At the r2SCAN+rVV10 with HSE06 band edges level, F-43m GaAs(110) on Pm-3m CsPbF3(110) shows a band offset VBM(GaAs) − VBM(CsPbF3) of 1.43 eV and a band offset CBM(GaAs) − CBM(CsPbF3) of -0.0276 eV.

According to r2SCAN+rVV10, Pbam Ru5Si3(010) grown on R-3c InF3(01-12), lattice match 2 (remark: this method failed a lab check: work of separation) has a work of separation of 1.16 J m⁻².

At the r2SCAN+rVV10 with HSE06 band edges level, P63/mmc Nb2GaC(0001) deposited on P63mc AlN(0001)A (remark: this method failed a lab check: a barrier's change between two metals on one substrate) shows an electron barrier height of 2.52 eV and a hole barrier height of 3.12 eV.

At the r2SCAN+rVV10 level, P42/mnm GeO2(100) grown on I4/mcm KN3(112) shows a work of separation of 0.553 J m⁻², a closest atomic contact across the interface of 2.02 Å and an interfacial dipole energy of 2.31 eV.

According to DFT (r2SCAN), WSi2/BeTe(110) has an interfacial energy of 2.19 J m⁻².

According to PBE0, LiZnBe5BO8 (P-42m) has a bandgap calculated with the PBE0 hybrid functional of 7.98 eV.

At the DFT (r2SCAN) level, TaVC (Pnma) shows a calculated density of 10.94 g/cm3, an E_hull (compound itself excluded from the hull) of 45 meV per atom, a cohesive energy Ec of 7.34 eV per atom and a DOS(EF) of 0.28 per eV per atom.

According to r2SCAN+rVV10 with HSE06 band edges, the Cmc21 Sr2Nb2O7(010)/C2/c ZrMo2O8(001) interface has a band offset VBM(Sr2Nb2O7) − VBM(ZrMo2O8) of 0.572 eV and a band offset CBM(Sr2Nb2O7) − CBM(ZrMo2O8) of 0.294 eV.

At the DFT (r2SCAN) level, Ta2Co (I4/mcm) shows a mean atomic volume of 15.3 Å³ per atom. Experimentally, it has a volume of 15.49 Å³/atom (diffraction).

According to r2SCAN+U, Na2Fe2GeO6 (P43) has an E_hull (compound itself excluded from the hull) of 57 meV per atom.

According to r2SCAN+rVV10, Fdd2 PtF4(100) grown on I4/mmm SnF4(001) has a work of separation of 0.762 J m⁻², a closest atomic contact across the interface of 2.00 Å and an interfacial dipole energy of -0.355 eV.

At the r2SCAN+rVV10 level, P4/nmm LaOF(100) grown on Fm-3m ThO2(110), lattice match 2 shows a work of separation of 2.66 J m⁻², a closest atomic contact across the interface of 2.36 Å and an interfacial dipole energy of -0.147 eV.

At the r2SCAN+rVV10 with HSE06 band edges level, the R-3m NaErS2(0001)/R-3m KErS2(0001) interface (remark: 4f levels left out) shows a band offset VBM(NaErS2) − VBM(KErS2) of -0.0237 eV and a band offset CBM(NaErS2) − CBM(KErS2) of -0.0845 eV.

According to DFT (r2SCAN), Ba2TiSnO6 (Fm-3m) has a shear modulus of 108 GPa and an E-modulus of 267 GPa.

At the r2SCAN+rVV10 level, P63/mmc Pt2B(0001) grown on P42/nmc ZrO2(001) shows a closest atomic contact across the interface of 2.05 Å and an interfacial dipole energy of 0.710 eV.

At the DFT (r2SCAN) level, a (010)-oriented ZrNi2RuBe2 surface (Cmmm) (spin-unpolarized) shows a vacuum work function of 3.92 eV.